{"formula": "tetragonal InAlP2", "sg": "P-4m2", "case": "[001] axis strained uniaxially by +3%", "xc": "HSE06@PBE", "calculated minimum vertical band gap [eV]": 2.399, "measured": "Al0.5In0.5P (alloy, F-43m): smallest direct gap = 2.69 eV (film, 5 K)"}
{"formula": "monoclinic Ba2Ge2AsP3", "sg": "C2", "case": "[001] axis strained uniaxially by +0.8%", "xc": "DFT (PBEsol)", "strain energy Es [meV per atom]": 0.384, "stress along the uniaxial loading direction (positive for tension) [GPa]": 0.578}
{"formula": "Rb2LiCrI6", "sg": "P-3m1", "xc": "r2SCAN meta-GGA", "mean atomic volume [Å³/atom]": 39.2}
{"formula": "monoclinic La4SbP2Se", "sg": "P2/m", "xc": "HSE06 hybrid DFT", "mean atomic volume [Å³/atom]": 29.4}
{"formula": "rhombohedral Sn2Te3", "sg": "R-3m", "case": "ε_biax = +3% in the (0001) plane", "xc": "rVV10", "mean atomic volume [Å³/atom]": 34.1}
{"formula": "orthorhombic V2TiMoS8", "sg": "Pmm2", "xc": "v2-sregTM", "net magnetization [Bohr magnetons per atom]": 0.09}
{"formula": "tetragonal CrFe5In2", "sg": "I4/mmm", "xc": "PET-OMat-S (machine-learned potential)", "formation enthalpy [eV atom⁻¹]": 0.20}
{"formula": "Ti2SiMoC4", "sg": "P3m1", "case": "-3% biaxial strain in the (0001) plane", "xc": "TPSS", "D(E) averaged from about 0.4 eV below to about 0.4 eV above EF [states/eV per atom]": 0.359}
{"formula": "hexagonal CaCdOS", "sg": "P63mc", "xc": "SCAN", "hole effective mass mh* harmonically averaged over directions [mₑ]": 0.564}
{"formula": "hexagonal RbCsSc2S4", "sg": "P-6m2", "xc": "r2SCAN meta-GGA", "mean atomic volume [Å³/atom]": 25.2}
{"formula": "trigonal Ga4Al4TeSe7", "sg": "P3m1", "case": "ε_biax = -1.5% in the (0001) plane", "xc": "r²SCAN+D3(BJ)", "strain component in the direction normal to (0001) [%]": 0.838}
{"formula": "orthorhombic Co5Pd3", "sg": "Pmm2", "xc": "DFT (PBEsol)", "unit-cell edge length a [Å]": 2.598, "b-axis lattice constant [Å]": 8.357, "c-axis length [Å]": 4.472, "ρ_calc [g/cm³]": 10.50, "average nearest-neighbor distance [Å]": 2.486}
{"formula": "Au2ClF3", "sg": "C2", "case": "C2 order with 50% unlike pairs", "xc": "rVV10", "unit-cell edge length a [Å]": 6.176, "b-axis lattice constant [Å]": 6.429, "c-axis length [Å]": 5.420, "ρ_calc [g/cm³]": 7.552, "average nearest-neighbor distance [Å]": 2.181}
{"formula": "Ti4CoHg", "sg": "P4/mmm", "xc": "DFT (PBEsol)", "formation enthalpy [eV atom⁻¹]": -0.24}
{"formula": "In2Al4As3P3", "sg": "P3m1", "case": "+0.75% biaxial strain in the (0001) plane", "xc": "HSE06 hybrid DFT", "calculated band-gap energy [eV]": 1.55}
{"formula": "Pb2MgZnSe4", "sg": "Pm", "xc": "DFT-LDA", "hole effective mass mh* harmonically averaged over directions [mₑ]": 0.638}